Simulation summary

formula; space group; case; measured; theory; remark; result
ThCr2Si2-type BaFe2As2; -; -; a = 3.962, c = 13.017 Å (tetragonal ThCr2Si2-type, powder, 297 K, X-ray diffraction); GGA-PBE; -; "a-axis lattice constant 3.984 angstrom; unit-cell parameter c 12.70 angstrom"
tetragonal iron nickel palladium antimonide FeNi4PdSb; No. 123; -; -; r²SCAN; -; magnetic moment 0.0 Bohr magnetons per atom
monoclinic ScIn2SiS2; No. 15; at 1 GPa; -; r²SCAN; -; average volume per atom 22 Å³ per atom
tetragonal lithium magnesium aluminum selenide LiMg2AlSe4; No. 82; -; -; vdW-DF-cx; -; calculated E_gap 2.7 eV
Ag5HCl4; I4/mmm; -; -; GGA-PBEsol; doubtful: it relaxed to a cell whose proportions differ from the given one's by over 8%; electron effective mass m* 0.26 m₀
orthorhombic Sr-Au-Ga compound SrAu2Ga2; No. 70; -; -; HSE; doubtful: it includes the strain energy of another functional's geometry; heat of formation -0.5 eV atom⁻¹
tetragonal iron hafnium silicide FeHf2Si2; No. 127; -; -; GGA-PBEsol; -; heat of formation -0.8 eV atom⁻¹
cubic lanthanum nitride LaN2; No. 225; -; -; r²SCAN; -; "N(E) within ~0.2 eV of E_F 1.387 states/eV per atom; Fermi-surface average of v_F 3.103 10⁵ m/s"
layered LiNiO2; No. 166; at 8 GPa; -; GGA-PBEsol; -; "N(E) within ~0.2 eV of E_F 0.602 states/eV per atom; Fermi-surface average of v_F 1.691 10⁵ m/s; spin polarization around the Fermi energy 99.91 %; maximum local spin moment 0.731 μB"
tetragonal scandium nickel manganese germanide Sc2Ni3MnGe4; No. 115; -; -; GGA-PBEsol; -; "N(E) within ~0.2 eV of E_F 0.583 states/eV per atom; spin polarization around the Fermi energy -6.96 %; maximum local spin moment 2.069 μB"
Pt3Ag5; R-3m; -; -; HSE; doubtful: it includes the strain energy of another functional's geometry; heat of formation 0.0 eV atom⁻¹
hexagonal magnesium nickel telluride MgNi2Te3; No. 182; -0.8% (0001) biaxial strain; -; GGA-PBEsol; -; average volume per atom 20 Å³ per atom
orthorhombic barium tin phosphide Ba2SnP2; No. 71; -; -; RPA@r2SCAN; -; heat of formation -0.9 eV atom⁻¹
CsNiO2; Cmcm; spins alternating (010) planes; -; HSE; -; magnetic moment 0.0 Bohr magnetons per atom
tetragonal sodium iron phosphide NaFeP; No. 129; -; -; GGA-PBEsol; -; heat of formation -0.5 eV atom⁻¹
hexagonal Mn4AlC2As; No. 187; in the ferromagnetic phase; -; HSE03; doubtful; average volume per atom 12 Å³ per atom